First-principles data

We ran HSE on MnCo3 in R-3m (remark: doubtful: the result may owe much to the strain of another method's geometry) and found that its net magnetic moment μ is 2.3 μB/atom. Measurements on Co0.75Mn0.25 (alloy, Fm-3m) find a saturation moment per atom of 0.5 μB (magnetisation).